Compound & Space group & Case & Method & Remark & Cell volume per atom [Å³ per atom] & measured \\
\hline
CuAu-ordered AgInSe$_2$ & - & - & hybrid DFT (HSE06) & - & 28.2 & AgInSe2 (I-42d): volume 27.00 Å³/atom (diffraction) \\
Mg5S4Te & I-4m2 & -2% biaxial strain in the (001) plane & SG4 & - & 24.1 & - \\
AlRhF$_6$ & No. 148 & uniaxial strain ∥ [1$\bar{1}$00]: -1.5% & DFT (PBEsol) & - & 11.1 & - \\
K$_2$Al$_2$Po$_3$Te & No. 42 & - & r2SCAN+SOC & - & 34.9 & - \\
In$_3$BP$_2$As$_2$ & No. 38 & - & DFT (r2SCAN) & - & 23.2 & - \\
Ta$_6$C$_5$ & No. 12 & biaxial ε$_∥$ = +1%, (001) plane & r2SCAN+SOC & - & 12.1 & - \\
Bi$_2$GeO$_5$ & No. 36 & biaxial ε$_∥$ = +0.75%, (100) plane & DFT (PBEsol) & - & 14.6 & unstrained Bi2GeO5 (Cmc21): volume 14.46 Å³/atom (diffraction) \\
Ca$_3$FeCu$_2$O$_6$ & No. 12 & - & HSE12s & doubtful & 11.9 & - \\
HfO$_2$ & No. 29 & uniaxial strain ∥ [010]: -2% & DFT (r2SCAN) & - & 10.9 & unstrained HfO2 (P21/c): volume 11.53 Å³/atom (diffraction) \\
InAg$_2$Bi & No. 6 & at p = 8 GPa & PET-OMat-S (machine-learned potential) & doubtful: it relaxed to a cell whose proportions differ from the given one's by over 8% & 21.4 & - \\
CsMgAuSe$_2$ & No. 67 & - & DFT (PBEsol) & - & 28.8 & - \\
BeH$_2$ & No. 122 & - & DFT (r2SCAN) & - & 8.1 & BeH2 (Ibam): volume 8.09 Å³/atom (diffraction) \\